orthorhombic LaScO3 (space group Pnma) by Boltzmann equation in r2SCAN => off-diagonal share of the lattice thermal conductivity at 300 K from r2SCAN Boltzmann transport 8.48 %, lattice thermal conductivity anisotropy ratio κ_max/κ_min at 300 K (BTE, r2SCAN) 1.18, κ_lat along the lowest-conductivity axis (T = 300 K, BTE, r²SCAN) 4.69 W/mK, mean phonon Γ/ω (r2SCAN, 300 K) 2.6 %, average κL at 300 K (BTE, r2SCAN) 5.15 W/mK
HfSnTe3 (space group Pnma) by DFT-HSE06 => computed band gap Eg 0.7 eV
Zr2Al3 (space group Fdd2) by DFT-r2SCAN => width of the energy window where the principal components of Re ε differ in sign 0.00 eV, CIE 1976 a,b chroma 2, CIE 1976 lightness (L*) 76, a* (CIE 1976 L*a*b*) 2, yellowness (b*) 1, lowest of the three principal plasma energies 2.50 eV
LaScGe2O7 (space group C2) by DFT-r2SCAN => magnetization M 0.0 μB per atom
B2 RuGa by phonons alone in r2SCAN, at 300 K => electron MFP at 300 K (r²SCAN, incl. SOC correction if any) 6.0 nm, phonon-limited electrical resistivity at 300 K (r2SCAN, including any spin-orbit correction) 10.50 uOhm cm
BaSrMgWO6 (space group F-43m) by DFT-r2SCAN => theoretical density 6.82 g/cc, decomposition energy ΔEd (compound minus competing phases) 11 meV atom⁻¹, cohesive energy Ec 6.06 eV/atom
ScNiSi (space group Pnma) by DFT-r2SCAN => r2SCAN London penetration depth λL in the clean limit, including any SOC correction 67 nm, coherence length ξ of the defect-free superconductor from r2SCAN, with any correction for spin-orbit interaction 3011 nm, electron–phonon coupling constant times mean square phonon energy (r2SCAN, including any spin–orbit correction) 202 meV², ωln 20.1 meV
MgCdGe2P4 (space group I-4) by Boltzmann equation in r2SCAN => off-diagonal share of the lattice thermal conductivity at 300 K from r2SCAN Boltzmann transport 0.54 %, lattice thermal conductivity anisotropy ratio κ_max/κ_min at 300 K (BTE, r2SCAN) 1.06, κ_lat along the lowest-conductivity axis (T = 300 K, BTE, r²SCAN) 13.05 W/mK, average phonon broadening relative to mode frequency at 300 K from the BTE with the r2SCAN functional 0.73 %, average κL at 300 K (BTE, r2SCAN) 13.61 W/mK
TiVO4 (space group C2221) by r2SCAN+U => largest site-resolved magnetic moment 0.81 μB, saturation magnetization 0.17 T, ferromagnetic stabilization energy relative to the lowest competing magnetic order 1 meV per magnetic atom
K2NaBP2 (space group C2/m) by DFT-HSE06 => computed smallest valence-to-conduction band separation at the same k-point 2.57 eV, theoretical density 1.76 g/cc, decomposition energy ΔEd (compound minus competing phases) -2 meV atom⁻¹
Ca3SiN3 (space group R-3) by DFT-r2SCAN => V/N 15 Å³/atom
Ti4Cd3 (space group I4/mmm), start: r²SCAN by G0W0 from r2SCAN => τe at 2 eV (G₀W₀) 3.9 fs, electron λ_inel (2 eV, G₀W₀) 0.9 nm, inelastic lifetime τ of 2 eV holes in the G0W0 approximation 3.4 fs, hot-hole inelastic mean free path λh at 2 eV from one-shot GW 1.4 nm, electron λ_inel (5 eV, G₀W₀) 0.5 nm
TbPd2Si2 (space group I4/mmm) by DFT-r2SCAN => width of the energy window where the principal components of Re ε differ in sign 0.00 eV, CIE 1976 a,b chroma 12, CIE 1976 lightness (L*) 77, a* (CIE 1976 L*a*b*) 2, yellowness (b*) 12, lowest of the three principal plasma energies 4.78 eV
CrPSe3 (space group C2/m) by r2SCAN+rVV10 (remark: the magnetic order is undecided) => largest site-resolved magnetic moment 2.87 μB, saturation magnetization 0.32 T [experimental value: ordered moment = 3.2 μB (for Cr, 25 K, neutron powder diffraction)]
Sn3Te4 (space group R-3m) by DFT-HSE06 => theoretical density 6.36 g/cc, decomposition energy ΔEd (compound minus competing phases) 19 meV atom⁻¹
Sc5O5N (space group C2/m) by r2SCAN, harmonic => r2SCAN-calculated lowest optical vibrational frequency at Γ (minus sign for imaginary modes) 187 1/cm, maximum Γ-point phonon frequency ω_max (r²SCAN, no non-analytic term correction) 573 1/cm, min. cell-doubling phonon freq. (r2SCAN, imaginary as negative) 109 1/cm, largest imaginary phonon frequency (r2SCAN, given as negative, 0 if none) 0 1/cm, maximum phonon frequency (r2SCAN) 582 1/cm, avg. phonon freq. (DFT, r2SCAN) 356 1/cm
Re2C (space group R3m), spin-orbit: if heavy by the bands' velocities (r2SCAN, with PBEsol's spin-orbit correction) => ωp (r2SCAN + SOC correction, if any) 5.81 eV
CaCuF4 (space group I4/mcm) by r2SCAN+U => formation energy -3.1 eV/atom
RbSr2BiO5 (space group Immm) by DFT-HSE06 => computed smallest valence-to-conduction band separation at the same k-point 2.95 eV
Cu2Nb4O11 (space group Cc), gap: HSE06, wavelength: 2000, pitch: 900, height: 1000 by r2SCAN with the gap of HSE06, with independent particles => real part of the film's complex refractive index at 2000 nm 2.46, film extinction coefficient at 2000 nm 0.00
Ca6MgAg2 (space group Immm) by DFT-r2SCAN => root-mean-square band velocity at EF 3.27 10⁵ m/s, Drude plasma frequency for E ∥ a 2.44 eV, ωp (E ∥ b) 3.12 eV, c-axis plasma frequency 2.71 eV
Mo2Si (space group P-31m) by DFT-r2SCAN => theoretical density 6.92 g/cc, decomposition energy ΔEd (compound minus competing phases) 657 meV atom⁻¹, cohesive energy Ec 5.02 eV/atom, DOS(EF) 0.38 per eV per atom
Chevrel-phase Mo3S4 by DFT-r2SCAN => width of the energy window where the principal components of Re ε differ in sign 0.00 eV, CIE 1976 a,b chroma 1, CIE 1976 lightness (L*) 70.2, a* (CIE 1976 L*a*b*) 1, yellowness (b*) -1, lowest of the three principal plasma energies 1.62 eV
La2CuGa (space group Pmmn) by DFT-r2SCAN => electrical resistivity at 300 K 130 uOhm cm